Simulation summary

formula & symmetry & system & method & remark & result & observed \\
\hline
CoNiAl2 & P21 & (001) facet, film 13.7 angstroms in thickness & PBEsol & - & work function 4.52 eV & - \\
Ge4H & - & 2D sheet, outermost H replaced by Cl & PBEsol & - & ionization potential 5.87 eV & - \\
ordered Sc0.5In0.5N & P4/mmm & - & r²SCAN & - & calculated smallest direct gap 1.449 eV & - \\
layered LiCoO2 & R-3m & (11-20) facet, film 5.6 angstroms in thickness & PBEsol & - & mean distance to the nearest neighbour 1.868 Å; distance between the film's outermost nuclei 4.086 Å; shortest distance between two atoms 1.832 Å & - \\
LaYTa2O8 & P1 & - & HSE06@PBE & - & calculated band gap 4.77 eV & - \\
MgNiF4 & Cmmm & (100) facet, film 9.9 angstroms in thickness & PBE & - & mean distance to the nearest neighbour 1.979 Å; distance between the film's outermost nuclei 9.137 Å; shortest distance between two atoms 1.919 Å & - \\
MnCo & P-6m2 & (11-20) surface, 8.5 Å film & PBE & doubtful & density of states within about 0.2 eV of the Fermi level 1.952 states/eV per atom & - \\
In2AlP3 & Imm2 & (010) facet, film 18.2 angstroms in thickness & r2SCAN+D3(BJ) & - & electron affinity 4.00 eV & - \\
Pd & - & (110) facet, film 12.5 angstroms in thickness & PBE & - & work function 4.83 eV & work function = 5.2 eV ((110) face) \\
Sr2Hf2Pb2Bi & Cc & - & AM05 & - & density of states within about 0.4 eV of the Fermi level 0.716 states/eV per atom & - \\
Ti2Sb & I4/mmm & (001) facet, film 14.8 angstroms in thickness & PBE & - & density of states within about 0.2 eV of the Fermi level 0.951 states/eV per atom & - \\
ordered Ge0.5Si0.5O2 & Cmmm & (010) facet, film 9.2 angstroms in thickness & PBE0@PBE & - & electron affinity 4.59 eV & - \\